First-principles data

| compound | space group | case | functional | result | lab value |
|---|---|---|---|---|---|
| L12 Al3Hf | - | - | r²SCAN, harmonic | lowest optical phonon at Γ (negative if imaginary) by r2SCAN 207 cm⁻¹; highest phonon at Γ without the LO shift by r2SCAN 327 cm⁻¹; lowest phonon among the waves that double the cell (negative if imaginary) by r2SCAN 106 cm⁻¹; most imaginary phonon (negative, or 0 if there is none) by r2SCAN 0 cm⁻¹; top of the phonon spectrum by r2SCAN 345 cm⁻¹; mean phonon frequency by r2SCAN 228 cm⁻¹ | - |
| NaAuSe (sodium gold selenide) | Pnma | element: Na | r²SCAN+rVV10, harmonic | lowest optical phonon at Γ (negative if imaginary) by r2SCAN 26 cm⁻¹; highest phonon at Γ without the LO shift by r2SCAN 235 cm⁻¹; lowest phonon among the waves that double the cell (negative if imaginary) by r2SCAN 20 cm⁻¹; most imaginary phonon (negative, or 0 if there is none) by r2SCAN 0 cm⁻¹; top of the phonon spectrum by r2SCAN 245 cm⁻¹; mean phonon frequency by r2SCAN 114 cm⁻¹ | - |
| NaCuTe | P-6m2 | element: Na | r²SCAN+rVV10, harmonic | lowest optical phonon at Γ (negative if imaginary) by r2SCAN 77 cm⁻¹; highest phonon at Γ without the LO shift by r2SCAN 203 cm⁻¹; lowest phonon among the waves that double the cell (negative if imaginary) by r2SCAN 23 cm⁻¹; most imaginary phonon (negative, or 0 if there is none) by r2SCAN 0 cm⁻¹; top of the phonon spectrum by r2SCAN 213 cm⁻¹; mean phonon frequency by r2SCAN 117 cm⁻¹ | - |
| SbTe4Y | P4mm | - | r²SCAN+D4, harmonic | lowest optical phonon at Γ (negative if imaginary) by r2SCAN 35 cm⁻¹; highest phonon at Γ without the LO shift by r2SCAN 180 cm⁻¹; lowest phonon among the waves that double the cell (negative if imaginary) by r2SCAN -43 cm⁻¹; frequency of the most imaginary phonon by r2SCAN with dispersion forces (negative, or 0 if there is none) -43 cm⁻¹; top of the phonon spectrum by r2SCAN 182 cm⁻¹ | - |
| K7NaSe3 | P63mc | element: K | r²SCAN+rVV10, harmonic | lowest optical phonon at Γ (negative if imaginary) by r2SCAN 35 cm⁻¹; highest phonon at Γ without the LO shift by r2SCAN 175 cm⁻¹; lowest phonon among the waves that double the cell (negative if imaginary) by r2SCAN 22 cm⁻¹; most imaginary phonon (negative, or 0 if there is none) by r2SCAN 0 cm⁻¹; top of the phonon spectrum by r2SCAN 176 cm⁻¹; mean phonon frequency by r2SCAN 95 cm⁻¹ | - |
| K3Nb(O2)4 | I-42m | - | r²SCAN, harmonic | lowest optical phonon at Γ (negative if imaginary) by r2SCAN 44 cm⁻¹; highest phonon at Γ without the LO shift by r2SCAN 912 cm⁻¹; lowest phonon among the waves that double the cell (negative if imaginary) by r2SCAN -7 cm⁻¹; top of the phonon spectrum by r2SCAN 912 cm⁻¹ | highest zone-centre phonon 840 cm⁻¹ (powder, room-temperature Raman) |
| intermetallic YMgCdIn | Pmmm | - | r²SCAN, harmonic | lowest optical phonon at Γ (negative if imaginary) by r2SCAN 69 cm⁻¹; highest phonon at Γ without the LO shift by r2SCAN 213 cm⁻¹; lowest phonon among the waves that double the cell (negative if imaginary) by r2SCAN -25 cm⁻¹; most imaginary phonon (negative, or 0 if there is none) by r2SCAN -25 cm⁻¹; top of the phonon spectrum by r2SCAN 221 cm⁻¹ | - |
| Cs2K2CdP2 (cesium potassium cadmium phosphide) | R-3m | element: K | r²SCAN+rVV10, harmonic | lowest optical phonon at Γ (negative if imaginary) by r2SCAN 37 cm⁻¹; highest phonon at Γ without the LO shift by r2SCAN 350 cm⁻¹; lowest phonon among the waves that double the cell (negative if imaginary) by r2SCAN 18 cm⁻¹; most imaginary phonon (negative, or 0 if there is none) by r2SCAN 0 cm⁻¹; top of the phonon spectrum by r2SCAN 376 cm⁻¹; mean phonon frequency by r2SCAN 108 cm⁻¹ | - |
| intermetallic Rh8Cu3AlSn4 | Pm-3m | element: Sn | r²SCAN, harmonic | lowest optical phonon at Γ (negative if imaginary) by r2SCAN 82 cm⁻¹; highest phonon at Γ without the LO shift by r2SCAN 283 cm⁻¹; lowest phonon among the waves that double the cell (negative if imaginary) by r2SCAN 55 cm⁻¹; most imaginary phonon (negative, or 0 if there is none) by r2SCAN 0 cm⁻¹; top of the phonon spectrum by r2SCAN 283 cm⁻¹; mean phonon frequency by r2SCAN 161 cm⁻¹ | - |
| cubic perovskite CaCsF3 | - | - | r²SCAN, harmonic | lowest optical phonon at Γ (negative if imaginary) by r2SCAN 95 cm⁻¹; highest phonon at Γ without the LO shift by r2SCAN 370 cm⁻¹; lowest phonon among the waves that double the cell (negative if imaginary) by r2SCAN 60 cm⁻¹; most imaginary phonon (negative, or 0 if there is none) by r2SCAN 0 cm⁻¹; top of the phonon spectrum by r2SCAN 454 cm⁻¹; mean phonon frequency by r2SCAN 191 cm⁻¹ | - |
| RaPb2F6 (radium lead fluoride) | P-3m1 | - | r²SCAN, harmonic | lowest optical phonon at Γ (negative if imaginary) by r2SCAN 30 cm⁻¹; highest phonon at Γ without the LO shift by r2SCAN 315 cm⁻¹; lowest phonon among the waves that double the cell (negative if imaginary) by r2SCAN 24 cm⁻¹; most imaginary phonon (negative, or 0 if there is none) by r2SCAN 0 cm⁻¹; top of the phonon spectrum by r2SCAN 334 cm⁻¹; mean phonon frequency by r2SCAN 153 cm⁻¹ | - |
| HgSn7 | P6/mmm | - | r²SCAN, harmonic | lowest optical phonon at Γ (negative if imaginary) by r2SCAN 20 cm⁻¹; highest phonon at Γ without the LO shift by r2SCAN 141 cm⁻¹; lowest phonon among the waves that double the cell (negative if imaginary) by r2SCAN 13 cm⁻¹; most imaginary phonon (negative, or 0 if there is none) by r2SCAN 0 cm⁻¹; top of the phonon spectrum by r2SCAN 141 cm⁻¹; mean phonon frequency by r2SCAN 74 cm⁻¹ | - |
| ZrCl4 (zirconium chloride) | C2/m | - | r²SCAN+D4, harmonic | lowest optical phonon at Γ (negative if imaginary) by r2SCAN 50 cm⁻¹; highest phonon at Γ without the LO shift by r2SCAN 385 cm⁻¹; lowest phonon among the waves that double the cell (negative if imaginary) by r2SCAN 8 cm⁻¹; most imaginary phonon (negative, or 0 if there is none) by r2SCAN 0 cm⁻¹; top of the phonon spectrum by r2SCAN 418 cm⁻¹; mean phonon frequency by r2SCAN 185 cm⁻¹ | - |
| intermetallic Li2Ca3AgPb3 | P-6m2 | - | r²SCAN, harmonic | lowest optical phonon at Γ (negative if imaginary) by r2SCAN 44 cm⁻¹; highest phonon at Γ without the LO shift by r2SCAN 342 cm⁻¹; lowest phonon among the waves that double the cell (negative if imaginary) by r2SCAN -35 cm⁻¹; most imaginary phonon (negative, or 0 if there is none) by r2SCAN -35 cm⁻¹; top of the phonon spectrum by r2SCAN 355 cm⁻¹ | - |
| Ba2HfTiO6 (barium hafnium titanium oxide) | Fm-3m | - | r²SCAN, harmonic | lowest optical phonon at Γ (negative if imaginary) by r2SCAN 123 cm⁻¹; highest phonon at Γ without the LO shift by r2SCAN 786 cm⁻¹; lowest phonon among the waves that double the cell (negative if imaginary) by r2SCAN 90 cm⁻¹; most imaginary phonon (negative, or 0 if there is none) by r2SCAN 0 cm⁻¹; top of the phonon spectrum by r2SCAN 786 cm⁻¹; mean phonon frequency by r2SCAN 296 cm⁻¹ | - |
| 2H-S2W | - | - | r²SCAN+rVV10, harmonic | lowest optical phonon at Γ (negative if imaginary) by r2SCAN 25 cm⁻¹; highest phonon at Γ without the LO shift by r2SCAN 442 cm⁻¹; lowest phonon among the waves that double the cell (negative if imaginary) by r2SCAN 18 cm⁻¹; most imaginary phonon (negative, or 0 if there is none) by r2SCAN 0 cm⁻¹; top of the phonon spectrum by r2SCAN 442 cm⁻¹; mean phonon frequency by r2SCAN 285 cm⁻¹ | highest zone-centre phonon 438 cm⁻¹ (at 300 K, by infrared reflectance, on a pressed pellet) |